First-principles data

Within r2SCAN meta-GGA, cubic Y3Au3Sb4 (yttrium gold antimonide) [I-43d] is found to have a calculated band gap Eg of 0.79 eV.
orthorhombic MgO3S2 [Pnma] was studied in HSE06 hybrid DFT, where its calculated direct gap Eg^dir equals 5.65 eV.
α-tellurium(IV) oxide was studied in r2SCAN meta-GGA, where its ε∞ (r2SCAN) equals 5.00. In the lab, it shows an electronic permittivity of 5.38 (alpha, tetragonal paratellurite, single crystal, along c, 300 K, FT-IR reflectance).
monoclinic Y2ZnF8 (yttrium zinc fluoride) [C2] was studied in r2SCAN meta-GGA, where its net spin moment equals 0.00 Bohr magnetons per atom.
Within r2SCAN meta-GGA, monoclinic KHf2TiN4 (potassium hafnium titanium nitride) [Pm] is found to have a ΔHf of -1.60 eV/atom.
trigonal AlCa2Cl4P [P-3m1] was studied in r2SCAN meta-GGA, where its modulus of rigidity equals 10 GPa and its Young's modulus equals 25 GPa.
orthorhombic CsFeOsSc4Te2 [Cmmm] was studied in r2SCAN meta-GGA, where its ΔHf equals -0.65 eV/atom.
Within r2SCAN meta-GGA, orthorhombic Sr6Mn2Fe2O13 (strontium manganese iron oxide) [Cmmm] is found to have a net spin moment of 0.00 Bohr magnetons per atom.
tetragonal RbLaZrO4 (rubidium lanthanum zirconium oxide) [P-421m] was studied in r2SCAN meta-GGA, where its crystallographic density Dx equals 5.41 g/cc, its energy relative to the most stable decomposition products equals -17 meV/atom and its cohesion energy equals 6.41 eV/atom.
MgMoN2 [P63/mmc] was studied in HSE06 hybrid DFT, where its calculated band gap Eg equals 1.22 eV.
Within r2SCAN meta-GGA, orthorhombic lanthanum scandium oxide [Pnma] is found to have a net spin moment of 0.00 Bohr magnetons per atom.
Within r2SCAN+rVV10, the Ag interstitial (Ag_i) in tetragonal GeHg2Te4 [I-4] is found to have a lattice volume expansion due to a single silver interstitial of 36.7 Å3 and a M_tot(host cell + one Ag atom) − M_tot(host cell) of 0.00 μ_B.
ZnAl2As2Te [Pca21] was studied in r2SCAN meta-GGA, where its modulus of rigidity equals 36 GPa and its Young's modulus equals 91 GPa.
trigonal Ni2GaSb2 (nickel gallium antimonide) [P-3m1] was studied in r2SCAN meta-GGA, where its ΔHf equals -0.20 eV/atom.
tetragonal Ba3SiTe5 [P4/ncc] was studied in SCAN, where its volume per atom equals 37.8 Å3/atom.
Within r2SCAN+rVV10, CdZnTe2 [I-42d] is found to have a net spin moment of 0.00 Bohr magnetons per atom.